DFT results

## Sc3InO6 in R3, -3.6% uniaxial strain along [0001], other dimensions held
GGA-PBE results
mean distance to the closest neighbouring atom: 2.068 Å
minimum first-shell distance around O: 2.060 Å
distance from oxygen to the furthest atom in its first coordination sphere: 2.281 Å

## KYCuO3 in Imm2
revPBE results
remark: doubtful: it includes the strain energy of another functional's geometry
E_form: -1.69 eV/atom

## austenite (iron)
GGA-PBEsol results
remark: not the ground state; doubtful
K0: 311 GPa
measured: bulk modulus = 127 GPa (fcc, zero-pressure term of linear pressure fit, synchrotron X-ray diffraction)

## cubic CsRbO in #216, (001) plane strained biaxially by -1%
SevenNet-l3i5 (machine-learned potential) results
volume per atom: 28.9 Å^3/atom

## hexagonal Hf5Ge3 in #193, (10-10) plane strained biaxially by -1.5%
r²SCAN results
N(E) within ~0.4 eV of EF: 0.435 states/eV per atom
total energy per atom referenced to zero strain: 8.067 meV/atom
average in-plane normal stress (+ tensile, − compressive): -4.526 GPa

## hexagonal WSnS4 in #187, (0001) plane strained biaxially by +1.2%
PBE+D3(BJ) results
volume per atom: 19.9 Å^3/atom

## Ga2CO in P3m1, at 10 GPa
GGA-PBEsol results
N(E) within ~0.2 eV of EF: 0.122 states/eV per atom

## hexagonal SiSn in #186, (0001) plane strained biaxially by +0.5%
TPSS results
remark: without LO-TO splitting
highest-frequency Γ mode without LO–TO splitting: 338 cm-1

## tetragonal HfWO4 in #123
PET-OMat-S (machine-learned potential) results
K0: 250 GPa

## rhombohedral Al2SeS in #160
PBE+D3 results
hole eff. mass (directional harmonic avg.): 0.529 m_e
Hill shear modulus: 20.05 GPa
aggregate Young's modulus Y (VRH): 50.32 GPa
elastic modulus C11: 103.2 GPa
elastic modulus C12: 26.35 GPa

## Hf2ZrS4Se2, sheet, +3.2% uniaxial strain along the shortest lattice vector
r²SCAN results
in-plane lateral strain: -0.617 %

## rhombohedral NbSiC2 in #160
MACE-MPA-0 (machine-learned potential) results
Hill shear modulus: 67.80 GPa
aggregate Young's modulus Y (VRH): 177.9 GPa
elastic modulus C11: 252.9 GPa
elastic modulus C12: 103.4 GPa
elastic modulus C13: 112.5 GPa
elastic modulus C33: 254.9 GPa

## MoSeS in P-3m1, -1.5% uniaxial strain along [11-20]
rev-vdW-DF2 results
total energy per atom referenced to zero strain: 2.750 meV/atom
σ (uniaxial, tension positive): -2.986 GPa

## trigonal Zn2STe in #156
GGA-PBE results
volume per atom: 25.4 Å^3/atom

## Pt3NiGe2Si2 in Pm
PET-OMat-S (machine-learned potential) results
volume per atom: 15.3 Å^3/atom

## hexagonal gallium arsenide in #194, at 12 gigapascals
GGA-PBE results
volume per atom: 17.8 Å^3/atom
measured: GaAs (F-43m) at ambient pressure: volume = 22.59 Å³/atom (diffraction)

## tetragonal FeMn3Zn4 in #123
GGA-PBEsol results
magnetic moment per atom: 1.30 μ_B/atom

## hexagonal SnSiC2 in #186
PET-OMat-S (machine-learned potential) results
K0: 157 GPa

## trigonal Nb3VC2 in #156, applied [1-100]–[11-20] shear of +1.5%
GGA-PBE results
remark: without LO-TO splitting
highest-frequency Γ mode without LO–TO splitting: 641 cm-1

## trigonal HfZrS4 in #164
PBE+D3(BJ) results
static dielectric constant ε0: 33.6

## triclinic In2Ga4ScAlSe12 in #1
AM05 results
calculated VBM–CBM gap: 0.64 eV

## C15 ScIr2 in #227, (110) plane strained biaxially by +1.6%
GGA-PBEsol results
N(E) within ~0.2 eV of EF: 0.667 states/eV per atom
total energy per atom referenced to zero strain: 10.58 meV/atom
average in-plane normal stress (+ tensile, − compressive): 6.439 GPa

## trigonal Ga3PAs2 in #156
GGA-PBEsol results
volume per atom: 21.8 Å^3/atom

## CaMgAsI in Pmm2, +1% biaxial strain in the (001) plane
GGA-PBEsol results
remark: without LO-TO splitting
highest-frequency Γ mode without LO–TO splitting: 331 cm-1

## cubic BaSrHfTiO6 in #216
GGA-PBE results
E_form: -3.24 eV/atom

## rhombohedral Ba2CuB2O6 in #166, at 12 gigapascals
GGA-PBE results
magnetic moment per atom: 0.09 μ_B/atom

## monoclinic Ti2NbN3 in #12
LDA results
remark: without LO-TO splitting
highest-frequency Γ mode without LO–TO splitting: 628 cm-1

## hexagonal scandium monotelluride in #194
r²SCAN results
remark: doubtful: the average over energy may be far from the value at the Fermi level itself, and can even change the other way
N(E) within ~0.2 eV of EF: 0.614 states/eV per atom

## tetragonal lanthanum zinc titanate in #123
GGA-PBEsol results
calculated VBM–CBM gap: 0.00 eV
measured: La2ZnTiO6 (P21/c): band gap = 3.9 eV (powder, diffuse reflectance)

## rhombohedral Sc4YN5 in #166
PET-OMAD-S (machine-learned potential) results
K0: 194 GPa

## cubic FeSiAs in #216
GGA-PBEsol results
E_form: -0.16 eV/atom

## trigonal LiHgCrF6 in #163
r²SCAN results
magnetic moment per atom: 0.33 μ_B/atom